Simulation summary

rock-salt TaC (Fm-3m) by GGA-PBE → second-order elastic constant C44 175.9 GPa, Poisson's ratio (Voigt–Reuss–Hill average) 0.226, polycrystalline longitudinal sound velocity 6.579 km/s, shear sound speed (polycrystalline) 3.914 km/s, Debye temperature from elastic constants 576.0 K; vs measured: C44 = 190 GPa (B1, single crystal, neutron data), Poisson's ratio = 0.24 (298 K), Debye temperature = 459 K (NaCl type, 298 K, diffraction, X-ray Debye-Waller factors)
InBi (P63mc) by MACE-MPA-0 (machine-learned potential) → volume 39.3 A^3/atom; vs measured: InBi (P4/nmm): volume = 29.88 Å³/atom (diffraction)
gamma-Ni by PW91 → density of states N(E) averaged over approximately EF ± 0.2 eV 1.603 states/eV per atom, average band velocity magnitude at EF 2.911 10⁵ m/s, DOS spin polarization near EF -78.91 %, largest atomic spin magnetic moment 0.633 μB; vs measured: ordered moment = 0.62 μB (for Ni, neutron scattering)
PbSi3C2Ge2 (P3m1) by LDA (remark: doubtful: it includes the strain energy of another functional's geometry) → formation energy 0.22 eV atom⁻¹